RbGaCuAs2 in P-4m2, at 8 GPa; rSCAN (remark: doubtful); density of states within about 0.2 eV of the Fermi level 0.183 states/eV per atom
Hf2ZrS3Se3 in P3m1, +0.75% biaxial strain in the (0001) plane; r2SCAN+D3(BJ); mean electron mass 0.52 m_e
BGaNP in P6̄m2, #187, +2.4% biaxial strain parallel to (0001), zero out-of-plane strain; PBE+D4; energy relative to the unstrained cell 28.92 meV/atom; mean in-plane stress, positive in tension 12.43 GPa
Ti3VSi2Ge2 in Pmmm, +1.6% biaxial strain in the (001) plane; r2SCAN; longest distance from V to its first shell of neighbours 2.897 Å
HgPb₂S₃ in P3̄m1, #164; PET-MAD-S 1.6 (machine-learned potential) (remark: without LO-TO splitting); top optical phonon 236 cm-1
Ga₂NP in P6̄m2, #187; rev-vdW-DF2; volume 17.9 Å³/atom
C₅TaZr₄ in I4/mmm, #139; PBEsol; density of states within about 0.2 eV of the Fermi level 0.203 states/eV per atom
ordered Ga₀.₅Al₀.₅As in P4̄m2, #115, (001) biaxial strain, ε = -3%; GW (G₀W₀@PBE); theoretical smallest direct gap 1.934 eV
Ge₂NaO₆Y in P4/mmm, #123, pressurized to 16 GPa; PBEsol; change in volume -6.590 %
cubic Ba₂O₆TaY; LDA; theoretical band gap 3.39 eV; vs expt.: band gap = 4.6 eV (powder, diffuse reflectance)
ordered Si₀.₅Sn₀.₅ in Pm, #6; PET-OMAD-S (machine-learned potential); energy of formation 0.15 eV/atom
C₂Ni₂Pd in Cmcm, #63; PBE; energy of formation 0.46 eV/atom
ordered In₀.₂₅Ga₀.₇₅P in R3m, #160, +3% biaxial strain parallel to (0001), zero out-of-plane strain; PBEsol (remark: doubtful); mean electronic relative permittivity 11.95; long-wavelength refractive index (mean over directions) 3.457
HfLaPt₂ in Amm2, #38; vdW-DF-C09; theoretical band gap 0.00 eV
IKNiS₆ in P312, #149; BLYP; density of states within about 0.2 eV of the Fermi level 0.555 states/eV per atom
HfMnO₆Sr₂ in P4/mmm, #123; PET-OMat-S (machine-learned potential) (remark: not the ground state); lowest optical phonon at the zone centre (negative if imaginary) 73.75 cm⁻¹
LaLiO₂ in R3̄m, #166; SevenNet-0+D3(BJ) (machine-learned potential) (remark: without LO-TO splitting); top optical phonon 413 cm-1
GeO₆Si₂ in C2, #5; HSE06@PBE; theoretical smallest direct gap 6.853 eV
hcp Co in P6₃/mmc, #194; optB88-vdW (remark: without LO-TO splitting); top optical phonon 251 cm-1
GeSi₁₁ in Pmm2, #25, +2% [010] uniaxial strain; MACE-MPA-0 (machine-learned potential) (remark: without LO-TO splitting); top optical phonon 415 cm-1
HfZr2TiO8 in C222, +0.8% uniaxial strain along [001]; r2SCAN; volume 13.5 Å³/atom
ordered Sc₀.₅Al₀.₅YN₂ in Cmmm, #65; vdW-DF-cx; mean electron mass 0.20 m_e
In3AlP2As2 in Cm, -1% biaxial strain in the (001) plane; PBEsol; hole mass (harmonic mean over directions) 0.113 m_e; energy relative to the unstrained cell 1.737 meV/atom; mean in-plane stress, positive in tension -1.093 GPa
Sc3AlO6 in R3; MACE-MPA-0 (machine-learned potential); elastic constant C44 90.76 GPa; Poisson's ratio (Hill average) 0.284; longitudinal speed of sound in a polycrystal 8.768 km/s; transverse speed of sound in a polycrystal 4.817 km/s; elastic Debye temperature 717.5 K
WN in P63mc; PET-MAD-S 1.6 (machine-learned potential); shear modulus (Hill average) 81.75 GPa; Young's modulus (Hill average) 222.1 GPa; elastic constant C11 342.2 GPa; elastic constant C12 130.2 GPa; elastic constant C13 261.0 GPa; elastic constant C33 609.8 GPa; vs expt.: WN (phase not stated): Young's modulus = 390 GPa (single crystal)
AlLiN₄Si₂ in I4̄, #82; PBE; lattice constant a 4.361 Å; lattice constant c 8.259 Å; density 3.090 g/cm³; mean distance to the nearest neighbour 1.807 Å
CoGeW in P6̄2m, #189; SevenNet-0 (machine-learned potential); volume 13.5 Å³/atom
PtCo2NiSi8 in P4/mmm, at 4 GPa; LDA; volume 13.0 Å³/atom
Cu₃Ni in Pm3̄m, #221; r2SCAN; volume 11.2 Å³/atom
HfMgO₇Si₂ in C2, #5, (010) biaxial strain, ε = +1.2%; r2SCAN+D3(BJ)-ATM; energy relative to the unstrained cell 2.758 meV/atom; mean in-plane stress, positive in tension 3.178 GPa
hexagonal diamond Si in P6₃/mmc, #194, (0001) biaxial strain, ε = +2.4%; GW (G₀W₀@LDA); theoretical smallest direct gap 1.157 eV; vs expt.: unstrained Si (diamond, Fd-3m): smallest direct gap = 3.4 eV (approximate)
N₂NbV in Pmma, #51, (010) biaxial strain, ε = +0.5%; PBE; density of states within about 0.2 eV of the Fermi level 0.322 states/eV per atom; energy relative to the unstrained cell 0.938 meV/atom; mean in-plane stress, positive in tension 3.375 GPa